B2 RuZr, at 3 GPa by GGA-PBE -> volume 17.1 Å³/atom; vs observed: RuZr (Pm-3m) at ambient pressure: volume = 17.21 Å³/atom (diffraction)
GaNb₃ (No. 221) by GGA-PBEsol -> volume 16.7 Å³/atom; vs observed: GaNb3 (Pm-3n): volume = 17.21 Å³/atom (diffraction)
Mo₂S₂SeTe (No. 156), +1% uniaxial strain along [0001] by PBE+D2 -> volume 20.6 Å³/atom
AlAuZn (No. 216) by SevenNet-l3i5 (machine-learned potential) -> volume 18.9 Å³/atom
I₄SSb₄Se₃ (No. 6), +1% uniaxial strain along [100] by PBE+D3(BJ) -> volume 30.4 Å³/atom
C₂GeSi₃ (No. 119) by PET-OMAD-S (machine-learned potential) -> volume 13.2 Å³/atom
lead metastannate (PbSnO₃) (No. 38) by GGA-PBE -> volume 14.4 Å³/atom; vs observed: PbSnO3 (Fd-3m): volume = 15.39 Å³/atom (diffraction)
yttria (Y₂O₃) (No. 166) by DFT-LDA -> volume 20.4 Å³/atom; vs observed: Y2O3 (Ia-3): volume = 14.87 Å³/atom (diffraction)
CoHfNiSi₂ (No. 67) by GGA-PBEsol -> volume 13.1 Å³/atom
Al₂GaInO₆ (No. 8), +1% biaxial strain in the (001) plane by GGA-PBE -> volume 11.1 Å³/atom
Hf₃S₈Ti (No. 164) by r2SCAN+rVV10 -> volume 21.6 Å³/atom
vacancy-ordered double perovskite cesium hexaiodostannate, -1% uniaxial strain along [111] by GGA-PBE -> volume 48.3 Å³/atom; vs observed: unstrained Cs2SnI6 (Fm-3m): volume = 43.67 Å³/atom (293 K, diffraction)
strontium fluoride (SrF₂) (No. 136) by GGA-PBE -> volume 20.1 Å³/atom; vs observed: SrF2 (Fm-3m): volume = 16.26 Å³/atom (diffraction)
AlGa₃H₄Pb₄Si₄ (No. 156) by MACE-MPA-0 (machine-learned potential) (remark: doubtful: it relaxed to a cell whose proportions differ from the given one's by over 8%) -> volume 19.7 Å³/atom
WMoSTe3 (P3m1) by rev-vdW-DF2 -> volume 23.3 Å³/atom
GeSi₃ (No. 8), -3% biaxial strain in the (001) plane by GGA-PBEsol -> volume 19.8 Å³/atom
Al₄As₂PSb (No. 6) by PBE+D3 -> volume 23.9 Å³/atom
elemental silver (Ag) by GGA-PBE -> volume 17.8 Å³/atom; vs observed: volume = 16.87 Å³/atom (diffraction)
Cr3Si-type PtV₃ by SevenNet-0 (machine-learned potential) -> volume 14.0 Å³/atom; vs observed: volume = 13.95 Å³/atom (diffraction)
CsCl-type GaRu by revPBE -> volume 14.2 Å³/atom; vs observed: volume = 13.64 Å³/atom (diffraction)
In2B2N3As (Cm), at 5 GPa by GGA-PBE -> volume 12.5 Å³/atom
CdS₃SeZn₃ (No. 8), +0.8% biaxial strain in the (001) plane by r2SCAN meta-GGA -> volume 21.9 Å³/atom
BaO₂SSi (No. 123) by MACE-MPA-0 (machine-learned potential) -> volume 15.1 Å³/atom
silver metaphosphate (AgPO₃) (No. 160) by DFT-LDA -> volume 12.4 Å³/atom; vs observed: AgPO3 (P21/c): volume = 13.24 Å³/atom (293 K, diffraction)
BiCuS₂ (No. 156), at 6 GPa by GGA-PBEsol -> volume 20.7 Å³/atom; vs observed: BiCuS2 (Pnma) at ambient pressure: volume = 21.85 Å³/atom (diffraction)
lead hexachloroplatinate (PbPtCl₆) (No. 166) by GGA-PBE -> volume 35.1 Å³/atom
nickel disilicide (NiSi₂) (No. 225), -2.25% uniaxial strain along [110] by GGA-PBE -> volume 13.4 Å³/atom; vs observed: unstrained NiSi2 (Fm-3m): volume = 13.17 Å³/atom (diffraction)
AlGa2N3 (P3m1) by DFT-LDA -> volume 10.8 Å³/atom
Hf₃Se₈Zr (No. 65) by SevenNet-l3i5 (machine-learned potential) -> volume 23.3 Å³/atom
ClO₄SmY₂ (No. 123) by GGA-PBE -> volume 17.6 Å³/atom
HfGeSi2O8 (Pm) by PET-OMAD-S+D3(BJ) (machine-learned potential) -> volume 9.2 Å³/atom
TaNb3Bi4 (Pmm2) by PET-OMAD-S (machine-learned potential) -> volume 22.4 Å³/atom